We ran GGA-PBE on the magnesium iron germanide MgFe₆Ge₄ (R3̄m) and found that its average volume per atom is 13 Å³/atom.

We ran r²SCAN on Zr4Ag3 (I4/mmm) and found that its average volume per atom is 21 Å³/atom.

When LaAuSn intermetallic (P6₃mc) is calculated with GGA-PBE, the average volume per atom is 27 Å³/atom.

When the potassium tin antimonide KSnSb (P6₃mc) is calculated with r²SCAN, the average volume per atom is 37 Å³/atom. Experiment gives it a volume of 35.89 Å³/atom (diffraction).

We ran HSE on Li3SbS4 (P-43m) and found that its average volume per atom is 22 Å³/atom.

When Li₂RhAl intermetallic (F4̄3m) is calculated with GGA-PBE, the average volume per atom is 13 Å³/atom. When it is measured, the volume is 13.57 Å³/atom (diffraction).

When MgS₂O₇ (Imm2) is calculated with HSE, the average volume per atom is 16 Å³/atom.

We ran r²SCAN+U on the iron vanadium oxide Fe₂V₄O₁₃ (P4/mmm) and found that its average volume per atom is 22 Å³/atom. As measured, Fe2V4O13 (P21/c) has a volume of 14.63 Å³/atom (153 K, diffraction).

We ran GGA-PBEsol on LiLuPtIn intermetallic (F4̄3m) and found that its average volume per atom is 18 Å³/atom.

When Na2TiO2 (P-3m1) is calculated with r²SCAN, the average volume per atom is 14 Å³/atom.

We ran r²SCAN+rVV10 on the thallium mercury selenide Tl₂HgSe₄ (I4̄) and found that its average volume per atom is 29 Å³/atom.

We ran r²SCANh on the potassium copper selenide KCuSe (P6₃/mmc) and found that its average volume per atom is 24 Å³/atom. Experiment gives it a volume of 24.06 Å³/atom (diffraction).

When ScZrAsP (P4/mmm) is calculated with r²SCAN, the average volume per atom is 19 Å³/atom.

When Na4SiO4 (Cmcm) is calculated with r²SCAN, the average volume per atom is 13 Å³/atom. Experiment gives Na4SiO4 (P-1) a volume of 12.71 Å³/atom (diffraction).

When Cs2KCoI6 (Fm-3m) is calculated with r²SCAN, the average volume per atom is 43 Å³/atom.

We ran r²SCAN+rVV10 on Cs3Ca3H2Br7 (P4/mmm) and found that its average volume per atom is 32 Å³/atom.